Simulation summary

SrCaHf2O6 in P4/mmm by HSE06@PBE → theoretical smallest direct gap 5.691 eV
InScAl2O6 in P21/c, +1% (001) biaxial strain by DFT (PBE) → longest distance from O to its first shell of neighbours 1.855 Å, strain normal to the (001) plane -0.535 %
In2AsAlN4 in I-4 by MACE-MPA-0 (machine-learned potential) → formation energy -0.06 eV/atom
Ag3PbP7 in P21/m by DFT (r2SCAN) → mean distance from the Pb site to its 6 nearest neighbours 2.882 Å
Al3PAs2 in I-4m2 by GW (G0W0 from PBE) → theoretical smallest direct gap 2.483 eV
MnRhCd2 in Fm-3m by TPSS → density of states within about 0.2 eV of the Fermi level 0.641 states/eV per atom, mean Fermi velocity 5.158 10⁵ m/s, spin polarisation near the Fermi level -25.79 %, largest spin moment on one atom 4.039 μB
ordered Sn0.5Si0.25Ge0.25O2 in Immm by DFT (PBEsol) → mean electron effective mass 0.20 m_e
Pb3C2Ge in P3m1, under 3 GPa by DFT-LDA → density of states within about 0.4 eV of the Fermi level 0.244 states/eV per atom
ordered Hf0.25Zr0.75O2 in Amm2, -1% (010) biaxial strain by DFT (r2SCAN) → energy relative to the unstrained cell 2.403 meV/atom, mean in-plane stress, positive in tension -3.142 GPa
cubic CaZrO3, Cmmm symmetry prior to relaxation by rigid-ion Morse (force field) → volume 14.0 Å³/atom; vs observed: volume 12.99 Å³/atom (diffraction)
27R-SiC, +1% (0001) biaxial strain by Tersoff (force field) → energy relative to the unstrained cell 3.565 meV/atom, mean in-plane stress, positive in tension 5.740 GPa
In2BiBr in Imm2, +1.5% biaxial strain in the (001) plane by DFT (PBE) → density of states within about 0.2 eV of the Fermi level 0.328 states/eV per atom, mean Fermi velocity 6.459 10⁵ m/s